PET-OMat-S (machine-learned potential) predicts that CuIn$_2$ (Fm$\bar{3}$m) (remark: without LO-TO splitting) has a highest zone-center phonon of 139 cm-1.

PET-MAD-S 1.6+D3(BJ) (machine-learned potential) predicts that ordered Sc$_{0.75}$Al$_{0.25}$N (Cmmm) (remark: without LO-TO splitting) has a highest zone-center phonon of 721 cm-1.

MEAM (force field) gives Fe3Al (Fm-3m) (at 2.5 GPa) (remark: without LO-TO splitting) a highest zone-center phonon of 346 cm-1.

GGA-PBEsol predicts that Rb$_2$S (P6$_3$/mmc) (cell parameters taken from K$_2$S) (remark: without LO-TO splitting) has a highest zone-center phonon of 226 cm-1.

SevenNet-l3i5 (machine-learned potential) predicts that Co$_3$Ru$_3$MoTi (Pm) (remark: without LO-TO splitting) has a highest zone-center phonon of 264 cm-1.

SevenNet-0 (machine-learned potential) gives PdCo2Si6 (P-3m1) (remark: without LO-TO splitting) a highest zone-center phonon of 410 cm-1.

PET-OMAD-S+D3(BJ) (machine-learned potential) predicts that GaInSeTe (R3m) ((0001) biaxial strain, ε = -1.5%) (remark: without LO-TO splitting) has a highest zone-center phonon of 261 cm-1.

MACE-MPA-0 (machine-learned potential) gives ordered Hf$_{0.75}$Ti$_{0.25}$Se$_2$ (Pmm2) (remark: without LO-TO splitting) a highest zone-center phonon of 278 cm-1.

r²SCAN gives B2 AlNi ((110) biaxial strain, ε = +1.6%) (remark: without LO-TO splitting) a highest zone-center phonon of 316 cm-1.

MACE-MPA-0 (machine-learned potential) predicts that Al$_9$TiTa$_2$ (Fmmm) (remark: without LO-TO splitting) has a highest zone-center phonon of 373 cm-1.

r²SCAN predicts that BeCd$_2$SSe$_2$ (I$\bar{4}$m2) (remark: without LO-TO splitting) has a highest zone-center phonon of 486 cm-1.

GGA-PBEsol predicts that ZrPbSr$_2$O$_6$ (Fm$\bar{3}$m) (P = 2.5 GPa) (remark: without LO-TO splitting) has a highest zone-center phonon of 819 cm-1.

MACE-MPA-0+D3(BJ) (machine-learned potential) gives CdZnIn4O8 (F-43m) (remark: without LO-TO splitting) a highest zone-center phonon of 613 cm-1.

MACE-MPA-0 (machine-learned potential) predicts that SnSi5C6 (P3m1) (remark: without LO-TO splitting) has a highest zone-center phonon of 838 cm-1.

GGA-PBEsol gives zinc-blende InAs (F-43m) (-1% biaxial strain in the (001) plane) (remark: doubtful: the smearing may have much effect on the result; without LO-TO splitting) a highest zone-center phonon of 211 cm-1. In experiments on unstrained InAs (F-43m), the highest zone-centre phonon is 216.3 cm⁻¹ (Raman line scan).

AM05 predicts that hexagonal-diamond Ge (P63/mmc) (+0.8% uniaxial strain along [11-20]) (remark: without LO-TO splitting) has a highest zone-center phonon of 285 cm-1. When unstrained Ge (4-layer polytype, P63/mmc) is measured, the highest zone-centre phonon is 299 cm⁻¹ (powder, Raman).

GGA-PBE predicts that ordered In$_{0.75}$Ga$_{0.25}$P (I$\bar{4}$3m) (remark: without LO-TO splitting) has a highest zone-center phonon of 296 cm-1.

LDA gives Mg2Ag3In3 (P-6m2) (remark: without LO-TO splitting) a highest zone-center phonon of 267 cm-1.

SevenNet-l3i5 (machine-learned potential) gives AlInO$_3$ (Pm$\bar{3}$m) (remark: without LO-TO splitting) a highest zone-center phonon of 813 cm-1.

r²SCAN predicts that SnSi7 (Amm2) (+1% biaxial strain in the (001) plane) (remark: without LO-TO splitting) has a highest zone-center phonon of 488 cm-1.

MACE-MPA-0+D3(BJ) (machine-learned potential) predicts that TiHgO$_2$Cl$_2$ (Pmm2) (remark: without LO-TO splitting) has a highest zone-center phonon of 470 cm-1.

GGA-PBE gives In$_4$PAs$_2$Sb (I$\bar{4}$2m) (remark: without LO-TO splitting) a highest zone-center phonon of 288 cm-1.

PET-OMat-S (machine-learned potential) predicts that W$_2$LaAgSe$_8$ (I$\bar{4}$) (remark: without LO-TO splitting) has a highest zone-center phonon of 295 cm-1.

SevenNet-l3i5 (machine-learned potential) predicts that ordered ZnSe$_{0.5}$Te$_{0.5}$ (R3m) (remark: without LO-TO splitting) has a highest zone-center phonon of 193 cm-1.